DFT results

LuBeTaO5 (space group C2/c) | r²SCANh | calculated minimum direct band gap 5.09 eV | calculated fundamental gap including spin–orbit effects 5.05 eV | theoretical density 8.33 g/cm3 | signed distance to the hull of all other phases (positive above) 116 meV per atom
orthorhombic magnesium ditantalate (space group Cmmm, orthorhombic) | DFT (r2SCAN) | calculated minimum direct band gap 3.10 eV [measured: MgTa2O6 (P42/mnm): band gap = 4.28 eV (absorption edge in optical transmission)]
cubic CrPtRbF₆ (space group F-43m, cubic) | DFT (r2SCAN) | calculated minimum direct band gap 2.31 eV
tetragonal TiNa₂N₂ (space group P4/nmm, tetragonal) | hybrid DFT (HSE06) | calculated minimum direct band gap 2.23 eV | theoretical density 3.33 g/cm3 | signed distance to the hull of all other phases (positive above) 59 meV per atom
rhombohedral TaBi₂NaO₆ (space group R3, rhombohedral) | hybrid DFT (HSE06) | calculated minimum direct band gap 4.45 eV | theoretical density 8.18 g/cm3 | signed distance to the hull of all other phases (positive above) 52 meV per atom
tetragonal lithium indium sulfide (space group P-4m2, tetragonal) | DFT (r2SCAN) | calculated minimum direct band gap 2.36 eV [measured: LiInS2 (orthorhombic wurtzite-type (beta-NaFeO2 type), Pna21): band gap = 3.57 eV (single crystal, 300 K, optical absorption edge)]
rhombohedral Mg₂Na₃PCl₄ (space group R-3m, rhombohedral) | hybrid DFT (HSE06) | calculated minimum direct band gap 3.60 eV
monoclinic Tc₃Nb₃Rb₂Te₆ (space group Pm, monoclinic) | hybrid DFT (HSE06) | calculated minimum direct band gap 0.59 eV